Computed values

Compound; Space group; System; experiment; Functional; Remark; Result
HgZnS₄C₄N₄; I-4, No. 82; -; volume = 19.51 Å³/atom (293 K, diffraction); r²SCAN; -; V/N 20 Å³/atom
CsY(SeO3)2; Pa-3; -; -; r²SCAN; -; E_form -1.9 eV per atom
ZnHgPO₄; P-1, No. 2; -; -; r²SCAN; -; "ρ_calc 5.28 g cm⁻³; formation energy with respect to competing phases 16 meV atom⁻¹; atomization energy per atom 4.18 eV per atom"
K2Cu5Te5; Cmcm; -; -; r²SCAN; -; V/N 26 Å³/atom
YNiAl4; Cmcm; -; formation enthalpy = -327 kJ/mol (high-temperature direct synthesis calorimetry); LDA; -; E_form -0.6 eV per atom
AgSn5Sb3P; R3m; -; -; r²SCAN+rVV10; -; magnetic moment per atom 0.0 μ_B/atom
ScBiBa₂O₆; Fm-3m, No. 225; -; -; r²SCAN; -; "ρ_calc 7.04 g cm⁻³; formation energy with respect to competing phases -98 meV atom⁻¹; atomization energy per atom 5.42 eV per atom"
TaCO₄; Cmmm, No. 65; -; -; r²SCAN+rVV10; without LO-TO splitting; highest-frequency Γ mode without LO–TO splitting 1718 cm^-1
TlNbZrC; P-6m2, No. 187; -; -; r²SCAN; -; "lowest Drude plasma frequency in any crystal direction 2.30 eV; free-carrier plasma frequency along the direction where it is highest 3.06 eV; root-mean-square Fermi speed ⟨v_F²⟩^(1/2) 4.10 10⁵ m/s; bulk resistivity times mean free path, ρ0λ 27.9 10⁻¹⁶ Ω m²; ρλ along the best axis 23.9 10⁻¹⁶ Ω m²; ρλ along the worst axis 42.1 10⁻¹⁶ Ω m²"
CuSi2P3; Imm2; -; -; HSE06; -; V/N 18 Å³/atom
ZnHBr; P2₁2₁2₁, No. 19; -; -; r²SCAN+rVV10; -; calculated energy gap 4.5 eV
HgYKTe₃; Cmcm, No. 63; gap: own, wavelength: 2000, thickness: 500; -; r²SCAN+rVV10 with independent particles and r²SCAN+rVV10's gap; -; IPA optical dielectric constant 8.20
NdCsO₂; P6₃/mmc, No. 194; -; -; r²SCAN; -; "deformation potential E_def of the valence band 2.5 eV; hole mobility μh at 300 K along the second-highest-mobility axis (AMSET) 3 cm2/V·s; fraction of hole scattering due to polar phonons in the pure crystal at 300 K 97 %; hole conductivity σp from AMSET (10¹⁹ holes/cm³, 300 K) 8 S/cm; μp from AMSET at 300 K and 10¹⁹ holes/cm³ 5 cm2/V·s"
GaKTe₂; I-42d, No. 122; -; -; r²SCAN+rVV10; -; "ρ_calc 4.30 g cm⁻³; formation energy with respect to competing phases 51 meV atom⁻¹; atomization energy per atom 3.03 eV per atom"
ScGe₂; Cmcm, No. 63; -; -; r²SCAN; -; "ρ_calc 5.72 g cm⁻³; formation energy with respect to competing phases 21 meV atom⁻¹; atomization energy per atom 4.50 eV per atom; DOS at the Fermi level 0.37 per eV per atom"
Ta₂Li₈O₅F₄; P2/m, No. 10; -; -; HSE06; -; calculated smallest direct gap 2.92 eV
Zn₃CuRhCa; P-6m2, No. 187; -; -; r²SCAN; -; magnetic moment per atom 0.0 μ_B/atom
Pt2Si; I4/mmm; -; -; r²SCAN, for the best-conducting or the mean polarisation; -; lowest plasmon energy (best-conducting or mean polarization) 22.34 eV
CsCl-type ZnZr; -; -; -; r²SCAN; -; "ρ_calc 7.09 g cm⁻³; formation energy with respect to competing phases -30 meV atom⁻¹; atomization energy per atom 3.90 eV per atom; DOS at the Fermi level 0.16 per eV per atom"
PdLaNaO₃; C2/m, No. 12; -; -; r²SCAN; -; magnetic moment per atom 0.0 μ_B/atom
AlOs₃Sc₂; P6₃/mmc, No. 194; -; -; r²SCAN; -; V/N 16 Å³/atom
Sr2(BH4)I3; R3m; -; -; r²SCAN; -; "ρ_calc 3.65 g cm⁻³; atomization energy per atom 3.37 eV per atom"
Ca₆SiN₂Se; R32, No. 155; -; -; r²SCAN; -; average electron effective mass 0.38 m0
LuAlC; Cmcm; -; -; r²SCAN; -; "electrical resistivity due to phonon scattering at 300 K in the direction of highest conductivity, calculated with r²SCAN 12.38 μΩ-cm; maximum-to-minimum directional resistivity ratio from the r²SCAN functional 2.24; phonon-limited resistivity at 77 K from the Ziman formula (r2SCAN) 1.72 μΩ-cm; temperature coefficient of resistivity (TCR) due to electron-phonon scattering at 300 K, calculated with r2SCAN 0.46 % per K; electron transport lifetime τtr at 300 K (Drude model, r2SCAN) 31.1 fs; ħω_p (r²SCAN) 2.90 eV"
TaAs; I4₁md, No. 109; -; -; r²SCAN; -; "ρ_calc 12.25 g cm⁻³; formation energy with respect to competing phases -54 meV atom⁻¹; atomization energy per atom 6.05 eV per atom; DOS at the Fermi level 0.045 per eV per atom"
Ca₂NaAsTe₄; Cm, No. 8; -; -; r²SCAN; -; "ρ_calc 4.66 g cm⁻³; formation energy with respect to competing phases 83 meV atom⁻¹; atomization energy per atom 3.26 eV per atom"
ZrMgHo₂As₄; P4/mmm, No. 123; -; -; a learned potential, quasi-harmonic to first order, on a structure that the potential relaxed and DFT didn't; -; αc (300 K, MLIP) 10.3 ×10⁻⁶ K⁻¹
Zn₂LuSbO₆; R3, No. 146; -; -; r²SCAN; -; E_form -2.2 eV per atom
ZrNaHO₂; P4mm, No. 99; -; -; r²SCAN; -; high-frequency dielectric constant 4.17
Au₄Cu; I4/m, No. 87; -; -; r²SCAN; -; "ρ_calc 17.12 g cm⁻³; formation energy with respect to competing phases 20 meV atom⁻¹; DOS at the Fermi level 0.27 per eV per atom"
LuSBr; R-3m, No. 166; -; -; r²SCAN; -; V/N 28 Å³/atom
CdPt₃; Pm-3m, No. 221; -; -; r²SCAN; -; V/N 16 Å³/atom